Computed values

DFT-r2SCAN predicts that monoclinic SrY2Te4 in P2/m, No. 10 has a r2SCAN high-frequency relative permittivity of 6.78.
DFT-HSE06 gives LuOBr in P4/nmm a computed E_gap of 5.6 eV.
r2SCAN+rVV10 predicts that orthorhombic BiBeCl5 in Cmcm, No. 63 has a net magnetic moment μ of 0.0 μB per atom.
constrained RPA (on r2SCAN's bands without spin) predicts that cubic MoF3 in Pm-3m, No. 221 (bands: r2scan) has a U_cRPA (frontier d bands) of 6.3 eV, an intra-atomic exchange parameter J_cRPA for the frontier d states of 0.41 eV, a U_cRPA/W for the frontier d states of 3.36 and a ratio of the intersite electron-transfer energy cost to the hopping-induced orbital broadening of 3.89.
DFT-r2SCAN gives orthorhombic Ti6Ta4N5 in Amm2, No. 38 an E_f of -1.3 eV/atom.
Experimentally, LiBF4 (P3121) has a volume of 12.67 Å³/atom (200 K, diffraction). DFT-r2SCAN predicts that trigonal LiBF4 in P3121, No. 152 has an average volume per atom of 12 Å3/atom.
DFT-r2SCAN predicts that Hf5TaSn2B in Amm2 has a ρ of 12.55 g/cm^3, a ΔE vs. competing phases of 30 meV per atom, a crystal binding energy relative to isolated atoms of 6.26 eV/atom and a Fermi-level density of states of 0.29 per eV per atom.
DFT-r2SCAN predicts that monoclinic Cd2UO5 in C2/c, No. 15 has an average volume per atom of 15 Å3/atom.
DFT-r2SCAN gives monoclinic Cr2TaWO8 in P2, No. 3 an E_f of -2.5 eV/atom.
DFT-HSE06 predicts that monoclinic Rb4SnSeCl4 in P21/m, No. 11 has a computed lowest direct bandgap of 2.53 eV.
PBEsol+DMFT at 600 K with a fixed double counting gives hexagonal FeCo2Ir2 in P63/mmc, No. 194 (double counting: fixed, kelvin: 600) a proportion of states on the magnetic ions at the poorer edge of the DMFT band gap, defined as 0 if the gap is absent or set by a broad band of 0.0 %.
DFT-PBE gives cubic InPO3 in P-43m, No. 215 a net magnetic moment μ of 0.0 μB per atom.
DFT-HSE06 predicts that monoclinic Ba3CoO4 in C2/c, No. 15 has an Eg^HSE06 of 3.40 eV.
As measured, CuCl (zincblende, F-43m) has a formation enthalpy of -134.7 kJ/mol (298 K). DFT-r2SCAN gives tetragonal CuCl in I41/a, No. 88 an E_f of -0.5 eV/atom.
DFT-PBE predicts that LuIr2 in P63/mmc has an E_f of -0.8 eV/atom.
DFT-r2SCAN predicts that Sr2CoRuO6 in P-1 has an E_f of -2.1 eV/atom.